First-principles data

When Si$_{3}$GeN$_{4}$SeO [P1, no. 1] is calculated with r²SCAN, the lattice constant a is 4.888 Å, the lattice constant b is 5.531 Å, the lattice constant c is 5.556 Å, the density is 3.922 g/cm³, the mean distance to the nearest neighbour is 1.765 Å and the shortest distance from Se to its first shell of neighbours is 2.234 Å.
We ran GGA-PBE on BiZnK$_{4}$As [R3m, no. 160] and found that its lattice constant a is 5.974 Å, its lattice constant c is 28.41 Å, its density is 2.869 g/cm³, its mean distance to the nearest neighbour is 3.051 Å, its shortest distance from As to its first shell of neighbours is 2.315 Å and its longest distance from As to its first shell of neighbours is 2.315 Å.
When Al$_{2}$CoIr [P4/mmm, no. 123] is calculated with GGA-PBEsol, the lattice constant a is 2.921 Å, the lattice constant c is 5.796 Å, the density is 10.25 g/cm³, the mean distance to the nearest neighbour is 2.498 Å, the shortest distance from Co to its first shell of neighbours is 2.473 Å and the longest distance from Co to its first shell of neighbours is 2.473 Å.
When GeTaCSn [P3m1] (at 2 GPa) is calculated with GGA-PBEsol, the lattice constant a is 3.368 Å, the lattice constant c is 22.71 Å, the density is 8.580 g/cm³, the mean distance to the nearest neighbour is 2.287 Å, the shortest distance from Ge to its first shell of neighbours is 2.628 Å and the longest distance from Ge to its first shell of neighbours is 3.368 Å.
We ran r²SCAN on cubic perovskite TiCaO$_{3}$ (8 GPa) and found that its lattice constant a is 3.810 Å, its density is 4.082 g/cm³, its mean distance to the nearest neighbour is 2.063 Å and its mean distance from the Ca site to its 12 nearest neighbours is 2.694 Å. When TiCaO3 (cubic perovskite, Pm-3m) at ambient pressure is measured, a = 3.897 Å (high-temperature phase, above 1634 K). When TiCaO3 (perovskite, Pnma) at ambient pressure is measured, the density is 4.01 g/cm³ (specific gravity).
When Bi$_{2}$Sb$_{2}$Se$_{3}$Te$_{3}$ [Cm, no. 8] (ε$_{biax}$ = +1.5% in the (001) plane) is calculated with PBE+D3(BJ), the lattice constant a is 20.00 Å, the lattice constant b is 4.261 Å, the lattice constant c is 7.194 Å, the density is 7.014 g/cm³, the mean distance to the nearest neighbour is 2.921 Å and the shortest distance from Bi to its first shell of neighbours is 2.897 Å.
When Au3In4Sn2 [P-3m1] (+2.25% uniaxial strain along [0001]) is calculated with r²SCAN, the lattice constant a is 4.617 Å, the lattice constant c is 11.88 Å, the density is 9.750 g/cm³, the mean distance to the nearest neighbour is 2.857 Å, the shortest distance from Sn to its first shell of neighbours is 2.879 Å and the longest distance from Sn to its first shell of neighbours is 2.912 Å.
When GaScN$_{2}$ [P4/mmm, no. 123] is calculated with GGA-PBEsol, the lattice constant a is 3.082 Å, the lattice constant c is 4.391 Å, the density is 5.681 g/cm³ and the mean distance to the nearest neighbour is 2.179 Å.
We ran DFT-LDA on wurtzite BP and found that its lattice constant a is 3.160 Å, its lattice constant c is 5.244 Å, its density is 3.059 g/cm³, its mean distance to the nearest neighbour is 1.940 Å, its shortest distance from P to its first shell of neighbours is 1.940 Å and its longest distance from P to its first shell of neighbours is 1.962 Å. When BP (cubic, F-43m) is measured, the density is 2.97 g/cm³ (theoretical density).
When MgKAs [P4/nmm, no. 129] is calculated with GGA-PBE, the lattice constant a is 4.577 Å, the lattice constant c is 7.869 Å, the density is 2.787 g/cm³, the mean distance to the nearest neighbour is 2.988 Å, the shortest distance from K to its first shell of neighbours is 3.485 Å and the longest distance from K to its first shell of neighbours is 3.615 Å. When it is measured, a = 4.546, c = 7.716 Å.
We ran GGA-PBEsol on α-cristobalite SiO$_{2}$ [P4$_{1}$2$_{1}$2, no. 92] (ε$_{biax}$ = +2.4% in the (001) plane) and found that its lattice constant a is 5.168 Å, its lattice constant c is 7.111 Å, its density is 2.101 g/cm³, its mean distance to the nearest neighbour is 1.619 Å, its shortest distance from Si to its first shell of neighbours is 1.619 Å and its longest distance from Si to its first shell of neighbours is 1.619 Å. In the lab, unstrained SiO2 (cristobalite, tetragonal, P41212) shows a density of 2.3 g/cm³. In the lab, unstrained SiO2 (α cristobalite, P41212) shows a = 4.97, c = 6.92 Å.
We ran PBE+D3(BJ) on MoWS$_{3}$Se [P3m1, no. 156] and found that its lattice constant a is 3.181 Å, its lattice constant c is 12.27 Å, its density is 7.025 g/cm³, its mean distance to the nearest neighbour is 2.425 Å, its shortest distance from Se to its first shell of neighbours is 2.518 Å and its longest distance from Se to its first shell of neighbours is 2.518 Å.
When Fe2OS [P-6m2] (at 10 GPa) is calculated with GGA-PBEsol, the lattice constant a is 2.914 Å, the lattice constant c is 5.317 Å, the density is 6.784 g/cm³, the mean distance to the nearest neighbour is 2.134 Å and the mean distance from the Fe site to its 8 nearest neighbours is 2.273 Å.
We ran GGA-PBE on Pt$_{3}$PdGe$_{2}$Si$_{2}$ [Pm, no. 6] (ε$_{biax}$ = +1.2% in the (001) plane) and found that its lattice constant a is 5.867 Å, its lattice constant b is 3.672 Å, its lattice constant c is 6.040 Å, its density is 11.40 g/cm³, its mean distance to the nearest neighbour is 2.484 Å and its shortest distance from Si to its first shell of neighbours is 2.436 Å.
We ran PBE+D3(BJ) on trigonal Se [P3$_{2}$21, no. 154] (uniaxial strain ε = +3% along [11$\bar{2}$0]) and found that its lattice constant a is 4.065 Å, its lattice constant c is 5.106 Å, its density is 5.285 g/cm³, its mean distance to the nearest neighbour is 2.437 Å, its shortest distance from Se to its first shell of neighbours is 2.437 Å and its longest distance from Se to its first shell of neighbours is 2.444 Å. Measurements on unstrained Se (P3121) find a = 4.364 Å (300 K). Measurements on unstrained Se (gray, P3121) find a density of 4.809 g/cm³ (298 K).
When Y2ScInN4 [Cm] (+2% biaxial strain in the (001) plane) is calculated with GGA-PBEsol, the lattice constant a is 11.24 Å, the lattice constant b is 3.411 Å, the lattice constant c is 5.702 Å, the density is 6.079 g/cm³, the mean distance to the nearest neighbour is 2.291 Å and the shortest distance from In to its first shell of neighbours is 2.312 Å.
When NbTaK$_{2}$O$_{6}$ [P4/mmm, no. 123] (4 GPa) is calculated with GGA-PBEsol, the lattice constant a is 3.962 Å, the lattice constant c is 7.925 Å, the density is 5.979 g/cm³ and the mean distance to the nearest neighbour is 2.143 Å.
When SnCuIn$_{2}$ [C2/m, no. 12] (0.5 GPa) is calculated with GGA-PBEsol, the lattice constant a is 5.715 Å, the lattice constant b is 3.329 Å, the lattice constant c is 9.501 Å, the density is 7.869 g/cm³ and the mean distance to the nearest neighbour is 2.799 Å.
We ran PBE+D3(BJ) on BiSbSeTe$_{2}$ [P2$_{1}$/m, no. 11] (uniaxial strain ε = +2.4% along [100]) and found that its lattice constant a is 7.533 Å, its lattice constant b is 4.221 Å, its lattice constant c is 10.11 Å, its density is 7.120 g/cm³, its mean distance to the nearest neighbour is 3.000 Å and its shortest distance from Te to its first shell of neighbours is 2.965 Å.
When SbFeO$_{2}$F$_{2}$ [C2/c, no. 15] (ε$_{biax}$ = -1% in the (100) plane) is calculated with r²SCAN, the lattice constant a is 11.91 Å, the lattice constant b is 4.928 Å, the lattice constant c is 5.435 Å, the density is 5.314 g/cm³, the mean distance to the nearest neighbour is 1.963 Å and the shortest distance from F to its first shell of neighbours is 1.968 Å. As measured, SbFeO2F2 (C2/c) has a = 11.913, b = 4.96, c = 5.5 Å (single crystal, 293 K, single-crystal X-ray diffraction, on the paper's own axes).
When SnSi$_{7}$ [P3m1, no. 156] (uniaxial strain ε = +3.6% along [0001]) is calculated with r²SCAN, the lattice constant a is 3.903 Å, the lattice constant c is 13.51 Å, the density is 2.937 g/cm³, the mean distance to the nearest neighbour is 2.413 Å, the shortest distance from Si to its first shell of neighbours is 2.395 Å and the longest distance from Si to its first shell of neighbours is 2.672 Å.
We ran DFT-LDA on K$_{2}$Cs [P6$_{3}$/mmc, no. 194] (ε$_{biax}$ = -3% in the (0001) plane) and found that its lattice constant a is 8.214 Å, its lattice constant c is 14.56 Å, its density is 1.648 g/cm³, its mean distance to the nearest neighbour is 4.366 Å, its shortest distance from Cs to its first shell of neighbours is 4.830 Å and its longest distance from Cs to its first shell of neighbours is 5.453 Å.
When TiZrHf$_{2}$O$_{8}$ [I$\bar{4}$, no. 82] is calculated with GGA-PBEsol, the lattice constant a is 5.009 Å, the lattice constant c is 10.34 Å, the density is 7.991 g/cm³ and the mean distance to the nearest neighbour is 1.974 Å.
We ran GGA-PBE on GaPtOsMn [R3m, no. 160] (uniaxial strain ε = +4.5% along [0001]) and found that its lattice constant a is 4.272 Å, its lattice constant c is 11.10 Å, its density is 14.47 g/cm³, its mean distance to the nearest neighbour is 2.630 Å, its shortest distance from Os to its first shell of neighbours is 2.626 Å and its longest distance from Os to its first shell of neighbours is 2.801 Å.
When WTiO$_{5}$ [Amm2, no. 38] (ε$_{biax}$ = -1.2% in the (001) plane) is calculated with GGA-PBEsol, the lattice constant a is 3.715 Å, the lattice constant b is 3.756 Å, the lattice constant c is 12.78 Å, the density is 5.803 g/cm³, the mean distance to the nearest neighbour is 1.867 Å and the shortest distance from O to its first shell of neighbours is 1.807 Å.
When LiCrRu2 [Fm-3m] is calculated with GGA-PBE, the lattice constant a is 5.825 Å, the density is 8.772 g/cm³, the mean distance to the nearest neighbour is 2.523 Å, the shortest distance from Cr to its first shell of neighbours is 2.523 Å and the longest distance from Cr to its first shell of neighbours is 2.523 Å.
When FeMnP$_{2}$S$_{6}$ [C2, no. 5] (uniaxial strain ε = +2.25% along [010]) is calculated with rev-vdW-DF2, the lattice constant a is 5.857 Å, the lattice constant b is 10.45 Å, the lattice constant c is 6.556 Å, the density is 3.153 g/cm³, the mean distance to the nearest neighbour is 2.140 Å and the shortest distance from S to its first shell of neighbours is 2.048 Å.
When Ag [Fm$\bar{3}$m, no. 225] is calculated with GGA-PBE, the lattice constant a is 4.149 Å, the density is 10.03 g/cm³ and the mean distance to the nearest neighbour is 2.934 Å. When Ag (Fm-3m) is measured, a = 4.09 Å (fcc) and the density is 10.5 g/cm³ (pure).
We ran GGA-PBE on CdZnSSe [Cm] (+1.5% biaxial strain in the (010) plane) and found that its lattice constant a is 15.50 Å, its lattice constant b is 4.049 Å, its lattice constant c is 9.992 Å, its density is 4.759 g/cm³, its mean distance to the nearest neighbour is 2.460 Å and its shortest distance from Cd to its first shell of neighbours is 2.560 Å.
When Mo$_{2}$W$_{2}$S$_{7}$Se [P3m1, no. 156] is calculated with PBE+D3(BJ), the lattice constant a is 3.167 Å, the lattice constant c is 24.36 Å, the density is 6.776 g/cm³, the mean distance to the nearest neighbour is 2.415 Å, the shortest distance from Se to its first shell of neighbours is 2.524 Å and the longest distance from Se to its first shell of neighbours is 2.524 Å.
We ran PBE+U on Cu$_{2}$MnS$_{3}$O$_{9}$ [P$\bar{1}$, no. 2] and found that its lattice constant a is 4.827 Å, its lattice constant b is 9.342 Å and its lattice constant c is 11.20 Å.
When AlGa$_{5}$N$_{6}$ [R3, no. 146] (uniaxial strain ε = -1.6% along [0001]) is calculated with GGA-PBE, the lattice constant a is 5.564 Å, the lattice constant c is 15.38 Å, the density is 5.552 g/cm³, the mean distance to the nearest neighbour is 1.934 Å, the shortest distance from Al to its first shell of neighbours is 1.903 Å and the longest distance from Al to its first shell of neighbours is 1.904 Å.